Calculated properties

Ti₅Ru₄Rh intermetallic [P4/mmm] by r2SCAN meta-GGA → cell volume per atom 14.5 Å³/atom
SnAu [Pm-3m] by PET-MAD-S 1.6 (machine-learned potential) → cell volume per atom 21.6 Å³/atom; vs experimental value: SnAu (P63/mmc): volume = 22.35 Å³/atom (diffraction)
PbAtI [Cm] by r2SCAN+rVV10 → cell volume per atom 43.5 Å³/atom
Pt₄Ni₅ intermetallic [I4/mmm] by SevenNet-0 (machine-learned potential) → cell volume per atom 13.0 Å³/atom
Sn5SSe4 [I4/mmm] by r2SCAN meta-GGA → cell volume per atom 26.7 Å³/atom
ScMo₂Al₃In intermetallic [Fmm2] by MACE-MPA-0 (machine-learned potential) → cell volume per atom 17.6 Å³/atom
ScPt₄Au intermetallic [F4̄3m] by SCAN+rVV10 → cell volume per atom 16.4 Å³/atom
IrCoNi₂Al₄ intermetallic [Pmm2] by PET-OMat-S (machine-learned potential) → cell volume per atom 12.5 Å³/atom
Zr₅TaRu₈Ga₂ intermetallic [P2/m] by r2SCAN meta-GGA → cell volume per atom 16.1 Å³/atom
Au8Zn2Sn [C2/m] by PET-OMAD-S (machine-learned potential) → cell volume per atom 16.9 Å³/atom
GaInB₂P₄ [P1] by MACE-MPA-0+D3(BJ) (machine-learned potential) → cell volume per atom 16.1 Å³/atom
La₂PdAgGe₂ (lanthanum palladium silver germanide) [P6̄m2] by SevenNet-l3i5 (machine-learned potential) → cell volume per atom 23.9 Å³/atom
W₃Ta₃SiGe₂ [P6̄] by r2SCAN meta-GGA → cell volume per atom 15.8 Å³/atom
MgPd₃P (magnesium palladium phosphide) [P2₁/m] by PET-MAD-S 1.6 (machine-learned potential) → cell volume per atom 15.6 Å³/atom
CuAgO₂ (copper silver oxide) [I4₁22] by SevenNet-0 (machine-learned potential) → cell volume per atom 13.0 Å³/atom; vs experimental value: CuAgO2 (R-3m): volume = 12.39 Å³/atom (diffraction)
AlSc₂InN₄ (aluminum scandium indium nitride) [P2/m] by rev-vdW-DF2 → cell volume per atom 11.1 Å³/atom
Fe3Pd4Co [I4/mmm] by DFT (PBEsol) → cell volume per atom 13.1 Å³/atom
MgCu5 [C2/m] by r2SCAN meta-GGA → cell volume per atom 12.4 Å³/atom
Sc4Ni3In [C2/m] by HSEsol+SOC → cell volume per atom 16.8 Å³/atom
CdZnLi₂Rb₂Se₄ [C222] by SCAN+rVV10 → cell volume per atom 25.0 Å³/atom
ordered NbW₀.₂Mo₀.₈ [P4/mmm] by r2SCAN meta-GGA → cell volume per atom 16.7 Å³/atom
TiSn2S6 [P-31m] by HSE06+D3 → cell volume per atom 22.4 Å³/atom
ThCr2Si2-type Co₂RbSe₂ by PET-OMat-S (machine-learned potential) (remark: doubtful: it relaxed to a cell whose proportions differ from the given one's by over 8%) → cell volume per atom 21.2 Å³/atom
ZrTa₂MoSi₂ (zirconium tantalum molybdenum silicide) [Fmm2] by r2SCAN meta-GGA → cell volume per atom 16.4 Å³/atom
Sn₂O₃ (ditin trioxide) [R3̄] by r2SCAN+rVV10 → cell volume per atom 16.8 Å³/atom
Cr3Au5 [Cmmm] by HSE06 hybrid DFT (remark: not the ground state) → cell volume per atom 17.4 Å³/atom
Mg₅VRh₆ intermetallic [Cmmm] by DFT (PBEsol) → cell volume per atom 14.4 Å³/atom
Ga₂SiO [Fdd2] by DFT (PBEsol) → cell volume per atom 16.5 Å³/atom
SnPbSSe [R3m] by r2SCAN meta-GGA → cell volume per atom 27.1 Å³/atom
Ta₃NbRu₅Co intermetallic [Cm] by r2SCAN meta-GGA → cell volume per atom 15.0 Å³/atom
V₃C (vanadium carbide) [Pnma] by r2SCAN+rVV10 → cell volume per atom 10.8 Å³/atom
Al₂AsN [Cm] by DFT (PBEsol) → cell volume per atom 15.4 Å³/atom